Formula & Space group & System & measured & Method & Remark & Result \\
\hline
rock-salt YBi & Fm-3m & - & - & r2SCAN & without LO-TO splitting & maximum zone-center phonon frequency (no LO-TO splitting) 138 cm-1 \\
ordered W$_{0.5}$Mo$_{0.5}$N & P-3m1 & - & - & revPBE & doubtful: it includes the strain energy of another functional's geometry & formation energy per atom -0.33 eV atom⁻¹ \\
SnGeSi$_2$O$_8$ & P3m1 & - & - & PBEsol & - & volume per atom 20.4 Å³/atom \\
fcc Ta & - & - & Ta (P-421m): volume 18.41 Å³/atom (diffraction) & PBE & - & volume per atom 18.8 Å³/atom \\
SrPbHfTiO6 & I-4 & - & - & MACE-MPA-0 (machine-learned potential) & - & volume per atom 13.2 Å³/atom \\
Co$_4$B$_3$ & C2/c & - & - & PET-OMat-S (machine-learned potential) & - & Voigt–Reuss–Hill shear modulus 95.97 GPa; Hill Young's modulus E$_H$ 256.4 GPa; ν$_H$ 0.336; v$_L$ (polycrystal) 7.104 km/s; polycrystalline transverse sound velocity 3.532 km/s; Debye characteristic temperature from elastic data 583.6 K \\
FeCo$_2$O$_4$ & Fd-3m & - & - & PBE & - & formation energy per atom -1.10 eV atom⁻¹ \\
CrTi2TaC4 & Cmmm & -1% uniaxial strain along [001] & - & PBE & - & theoretical band gap 0.00 eV \\
InGaS2 & - & sheet, +1% biaxial strain in its plane & - & RPBE & doubtful & IP 6.21 eV \\
Au$_2$AgAl & P-6m2 & at 0.5 GPa & - & PBE & - & density of states within about 0.4 eV of the Fermi energy 0.327 states/eV per atom \\
InGaTe2 & P4/mmm & - & - & MACE-MPA-0 (machine-learned potential) & - & Voigt–Reuss–Hill shear modulus 19.07 GPa; Hill Young's modulus E$_H$ 49.97 GPa; C11 67.18 GPa; C12 36.70 GPa; C13 26.15 GPa; C33 81.77 GPa \\
Sr2Pb2ZrSnTi2O12 & I4mm & -2% biaxial strain in the (110) plane & - & CHGNet 0.3.0 (machine-learned potential) & - & volume per atom 13.2 Å³/atom \\
BaPbNb$_2$O$_6$ & P4mm & -1% biaxial strain in the (001) plane & - & PBEsol & - & volume per atom 13.2 Å³/atom \\
Na2MnCl4 & Pbam & +3% uniaxial strain along [001] & - & HSE06 & - & theoretical band gap 4.97 eV \\
Sn$_4$S$_5$Te$_2$Se & - & two-dimensional (2D) nanosheet, -0.5% biaxial strain in its plane & - & PBE & doubtful & work function 5.03 eV \\
AlSb & F-43m & -3.6% biaxial strain in the (001) plane & - & PET-MAD-S 1.6+D3(BJ) (machine-learned potential) & - & softest optical mode frequency at q = 0 (negative if unstable) 322.3 cm-1 \\
HfZr$_2$TiO$_8$ & P2 & P2 order with 75% unlike pairs & - & PBEsol+U & - & volume per atom 13.5 Å³/atom \\
normal spinel Mg$_2$SnO$_4$ & - & at 10 GPa & - & PBEsol & without LO-TO splitting & maximum zone-center phonon frequency (no LO-TO splitting) 755 cm-1 \\
ordered Ta$_{0.5}$Nb$_{0.5}$C & P-6m2 & - & - & LDA & - & a-axis length 3.662 Å; c lattice constant 4.366 Å; mass density 9.758 g cm⁻³; mean distance to the closest neighbouring atom 2.114 Å; shortest C nearest-neighbour distance 2.114 Å; distance from C to its farthest first-shell neighbor 2.183 Å \\
ordered Si$_{0.5}$Ge$_{0.5}$ & C2/c & - & - & GFN1-xTB (tight binding) & - & hole effective mass m$_h$* harmonically averaged over directions 0.179 mₑ \\
hexagonal H$_4$NF & - & - & - & PBE0 & - & theoretical lowest direct band-gap energy E$_{dir}$ 8.952 eV \\
Sr2SnTiO6 & P4/mmm & - & - & AM05 & - & theoretical lowest direct band-gap energy E$_{dir}$ 2.266 eV \\
ordered TiSi$_{0.75}$Ge$_{0.25}$ & P2/m & - & - & PET-MAD-S 1.6 (machine-learned potential) & - & softest optical mode frequency at q = 0 (negative if unstable) 62.80 cm-1 \\
ordered W$_{0.75}$Mo$_{0.25}$Si$_2$ & P2/m & - & - & r2SCAN & - & density of states within about 0.4 eV of the Fermi energy 0.097 states/eV per atom \\